DFT results

Task: estimate the DFT-r2SCAN result for ordered Mg0.75Zn0.25Se [P-43m].
Answer: constant-volume temperature coefficient of the bandgap at room temperature -0.69 meV/K, electron-phonon zero-point renormalization of the band gap (fixed lattice) -130 meV and electron-phonon renormalization of the band gap at room temperature (fixed lattice) -276 meV

Task: estimate the DFT-r2SCAN result for iron disilicide [Cmce].
Answer: dE_g/dT at room temperature -0.37 meV/K, zero-point renormalization of the band gap -127 meV, total bandgap shift (zero-point + thermal) at room temperature -185 meV, band gap shift ΔEg at room temperature relative to 0 K -58 meV and mean optical dielectric constant 21.00
In experiments on it, the electronic permittivity is 27.6 (298 K).

Q: What does DFT-r2SCAN give for IrO6Sr3Y [R-3c]?
A: The slope of Eg(T) at room temperature from lattice expansion alone is -0.06 meV/K, the ΔEg from zero-point lattice expansion is -12 meV and the thermal expansion contribution to the band gap renormalization at room temperature (including zero-point expansion) is -24 meV.

Task: estimate the DFT-r2SCAN result for strontium dialuminate [C2/c].
Answer: slope of Eg(T) at room temperature from lattice expansion alone -0.05 meV/K, ΔEg from zero-point lattice expansion -42 meV and thermal expansion contribution to the band gap renormalization at room temperature (including zero-point expansion) -48 meV

Task: estimate the DFT-r2SCAN result for α-molybdenum ditelluride.
Answer: constant-volume temperature coefficient of the bandgap at room temperature -0.22 meV/K, electron-phonon zero-point renormalization of the band gap (fixed lattice) -29 meV and electron-phonon renormalization of the band gap at room temperature (fixed lattice) -76 meV

Q: What does DFT-r2SCAN give for zincblende aluminum arsenide?
A: The constant-volume temperature coefficient of the bandgap at room temperature is -0.38 meV/K, the electron-phonon zero-point renormalization of the band gap (fixed lattice) is -81 meV and the electron-phonon renormalization of the band gap at room temperature (fixed lattice) is -156 meV.

Task: estimate the DFT-r2SCAN result for zincblende Ge0.5Si0.5 [F-43m].
Answer: slope of Eg(T) at room temperature from lattice expansion alone 0.02 meV/K, ΔEg from zero-point lattice expansion 7 meV and thermal expansion contribution to the band gap renormalization at room temperature (including zero-point expansion) 9 meV

Q: What does DFT-r2SCAN give for As4BeCdGe2 [I-4]?
A: The constant-volume temperature coefficient of the bandgap at room temperature is -0.27 meV/K, the electron-phonon zero-point renormalization of the band gap (fixed lattice) is -41 meV and the electron-phonon renormalization of the band gap at room temperature (fixed lattice) is -99 meV.

Task: estimate the DFT-r2SCAN result for orthorhombic yttrium fluoride.
Answer: dE_g/dT at room temperature -2.22 meV/K, zero-point renormalization of the band gap -1162 meV, total bandgap shift (zero-point + thermal) at room temperature -1565 meV, band gap shift ΔEg at room temperature relative to 0 K -403 meV and mean optical dielectric constant 2.60
Experiment gives YF3 (Pnma) an electronic permittivity of 2.289 (along a, 295 K, polarized infrared reflectance).

Task: estimate the DFT-r2SCAN result for wakefieldite (yttrium orthovanadate).
Answer: constant-volume temperature coefficient of the bandgap at room temperature -0.57 meV/K, electron-phonon zero-point renormalization of the band gap (fixed lattice) -486 meV and electron-phonon renormalization of the band gap at room temperature (fixed lattice) -578 meV

Task: estimate the DFT-r2SCAN result for O8Sn3Ti [Immm].
Answer: constant-volume temperature coefficient of the bandgap at room temperature -0.32 meV/K, electron-phonon zero-point renormalization of the band gap (fixed lattice) -411 meV and electron-phonon renormalization of the band gap at room temperature (fixed lattice) -447 meV

Task: estimate the DFT-r2SCAN result for SnGe3O8 [Immm].
Answer: dE_g/dT at room temperature -0.52 meV/K, zero-point renormalization of the band gap -452 meV, total bandgap shift (zero-point + thermal) at room temperature -521 meV, band gap shift ΔEg at room temperature relative to 0 K -69 meV and mean optical dielectric constant 4.10